Formula, Symmetry, Case, observed, Theory, Remark, Result
Cd5S4Se, R3m, +1% biaxial strain in the (0001) plane, -, LAK, -, harmonic average of the effective mass of holes over crystal directions 0.461 m0
alpha-Zn3P2, P42/nmc, at 15 GPa, Zn3P2 (P42/nmc) at ambient pressure: band gap = 1.5 eV, HSE06, -, computed minimum direct band gap 1.087 eV
Mg3Sn2ZnO6, P4mm, -, -, r²SCAN+D3(BJ), -, CBM effective mass 0.34 m0
MgZrPd2, P4/mmm, -, -, WC, -, average volume per atom 17.1 A^3/atom
BaSn, P4/mmm, -, -, PET-OMat-S (machine-learned potential), -, energy difference ΔE with respect to the P63/mmc phase -19.47 meV per atom
BaCaZnP2, Cmc21, -, -, PBEsol+D3, doubtful: it includes the strain energy of another functional's geometry, E_f -1.03 eV/atom
NaSO4, P-1, -, -, r²SCAN, -, onset of the high-absorption region (α ≥ 10/μm) 5.710 eV; reflectivity at 589 nm 5.540 %; index of refraction at 589 nm 1.616; Im(ñ) at 589 nm 0.000; index of refraction at 193 nm 1.482; Im(ñ) at 193 nm 0.057
ScAuLiAl, F-43m, -, -, BEEF-vdW, doubtful: the gap is so narrow that the bands may be inverted, CBM effective mass 0.72 m0
Ga2Sc3N5, C2/m, -, -, HSE06, -, computed minimum direct band gap 2.648 eV
FePO4, I41/a, P = 6 GPa, "FePO4 (Pnma): ordered moment = 4.15 μB (for Fe, at 2 K, by neutron diffraction, on a powder)", GGA-PBEsol, -, largest single-site spin moment (m_max) 3.953 μ_B
BaGaBO4, Pnma, -, -, GGA-PBEsol, doubtful: two programs disagree under PBEsol, harmonic average of the effective mass of holes over crystal directions 2.326 m0
SrHfP2O8, P-3, -, -, AM05, doubtful: it includes the strain energy of another functional's geometry, E_f -2.84 eV/atom
BaOsF6, R-3, -, "a = 7.329, c = 7.266 Å (single crystal, 100 K, single-crystal X-ray diffraction)", GGA-PBEsol, -, lattice parameter a 7.428 Å; lattice constant c 7.202 Å; crystallographic density Dx 6.393 g cm⁻³; ⟨dNN⟩ 2.052 Å
Rb2AgHoF6, P4/mcc, -, -, GGA-PBEsol, -, E_f -2.86 eV/atom
Na2MnSiSe4, P-4, ε_biax = +1% in the (100) plane, -, GGA-PBEsol, -, computed VBM–CBM gap 1.07 eV
HfVCr2N2, Amm2, cell parameters taken from HfVMo2N2, -, LDA, -, net magnetic moment μ 0.47 Bohr magnetons per atom